Task: estimate the DFT-HSE06 result for tetragonal Sr3Lu2O5Te (P4/mmm).
Answer: mass per unit volume 6.517 g/cm^3, mean nearest-neighbour (NN) spacing 2.426 Å, a-axis length 4.302 Å, c-axis length 11.29 Å and average distance from the Lu site to its 5 nearest neighbors 2.150 Å

As measured, MgGeO3 (C2/c) has a volume of 10.88 Å³/atom (293 K, diffraction).
Q: What does rev-vdW-DF2 give for monoclinic MgGeO3 (P21/m)?
A: The volume per atom is 12.2 A^3/atom.

Task: estimate the HSE06+D3(BJ) result for monoclinic MoSTe (Cm) ([010] axis strained uniaxially by -1.5%).
Answer: volume per atom 19.9 A^3/atom

Task: estimate the DFT-PBEsol result for orthorhombic intermetallic YAg2Ga2 (Fmmm).
Answer: D(E) averaged from about 0.4 eV below to about 0.4 eV above EF 0.509 states/eV per atom and highest Gamma-point phonon wavenumber of the calculated cell 258.7 1/cm

Q: What does PET-OMAD-S (machine-learned potential) give for trigonal Cd5MgS4Se2 (P-3m1)?
A: The C44 is 38.31 GPa, the Poisson's ratio (Voigt–Reuss–Hill average) is 0.295, the longitudinal acoustic velocity (polycrystalline average) is 4.486 km/s, the polycrystalline shear wave velocity is 2.419 km/s and the θD from elastic constants is 295.1 K.

Task: estimate the DFT-r2SCAN result for MnCo2Ge (Fm-3m) (+0.8% uniaxial strain along [111]) (remark: without LO-TO splitting).
Answer: highest phonon wavenumber at q = 0 (without LO–TO splitting) 283 1/cm

Q: What does PET-OMat-S (machine-learned potential) give for rhombohedral B4NP2As (R3m)?
A: The modulus of rigidity (Hill average) is 57.75 GPa, the polycrystalline Young's modulus (Hill) is 154.6 GPa, the C11 is 222.8 GPa, the C12 is 176.7 GPa, the C13 is 57.11 GPa and the C33 is 417.0 GPa.

Q: What does PET-OMAD-S (machine-learned potential) give for tetragonal Al5NP4 (I-4)?
A: The C44 is 66.83 GPa, the Poisson's ratio (Voigt–Reuss–Hill average) is 0.284, the empirically estimated Vickers hardness is 7.489 GPa, the longitudinal acoustic velocity (polycrystalline average) is 8.055 km/s, the polycrystalline shear wave velocity is 4.423 km/s and the θD from elastic constants is 561.5 K.

Q: What does DFT-r2SCAN give for monoclinic MgAl2GeN4 (Pm)?
A: The volume per atom is 11.0 A^3/atom.

Q: What does DFT-HSE06 give for Ti2Sn (I4/mmm)?
A: The formation enthalpy is -0.34 eV atom⁻¹.

Q: What does vdW-DF3-opt1 give for triclinic K3ZnF6 (potassium zinc fluoride) (P-1)?
A: The formation enthalpy is -2.51 eV atom⁻¹.

Q: What does DFT-PBEsol give for cubic intermetallic Zn3PdCu4 (Im-3m)?
A: The volume per atom is 12.5 A^3/atom.

Task: estimate the N12 result for monoclinic intermetallic VCrNi10 (C2/m).
Answer: volume per atom 10.6 A^3/atom

Task: estimate the PET-MAD-S 1.6 (machine-learned potential) result for orthorhombic Sn2Pb3Si3 (tin lead silicide) (Cmm2) (+1% biaxial (001) strain at constant perpendicular cell length) (remark: without LO-TO splitting).
Answer: highest phonon wavenumber at q = 0 (without LO–TO splitting) 382 1/cm

Task: estimate the PBE0-1/3+SOC result for orthorhombic K2PtSe2 (potassium platinum selenide) (Cmc21).
Answer: calculated E_gap 3.43 eV

Q: What does SevenNet-0 (machine-learned potential) give for TlInBi2O8 (C2/m)?
A: The volume per atom is 16.7 A^3/atom.

Task: estimate the DFT-PBEsol result for trigonal Pb2Be2SSe3 (P3m1).
Answer: formation enthalpy -0.47 eV atom⁻¹

Task: estimate the DFT-HSE06 result for rhombohedral intermetallic PtNi3 (R-3m).
Answer: D(E) averaged from about 0.2 eV below to about 0.2 eV above EF 0.327 states/eV per atom, spin polarisation near the Fermi level -27.41 % and largest on-site spin moment 1.128 μ_B

When unstrained Bi4Se3 (R-3m) is measured, the volume is 30.08 Å³/atom (diffraction).
Q: What does GFN1-xTB (tight binding) give for laitakarite (Bi4Se3) ((0001) plane strained biaxially by +3%)?
A: The volume per atom is 27.8 A^3/atom.

Q: What does r2SCAN+D3(BJ) give for rhombohedral KZn2BO3Br2 (R32)?
A: The average ε∞ is 2.558, the direction-averaged n(0) is 1.599 and the birefringence Δn (ne − no) is 0.036.

Q: What does DFT-PBEsol give for monoclinic Cs2SrMg2S4 (cesium strontium magnesium sulfide) (C2/m)?
A: The low-frequency dielectric constant is 8.9.

Task: estimate the TM result for MgMoAu2 (P4/mmm).
Answer: formation enthalpy -0.05 eV atom⁻¹

Q: What does B3PW91 give for rhombohedral Al2AsBi (R3m)?
A: The calculated Eg^dir is 0.752 eV.

Q: What does SevenNet-0 (machine-learned potential) give for tetragonal intermetallic Y6Ag3AuIn2 (I4mm)?
A: The incompressibility is 65 GPa.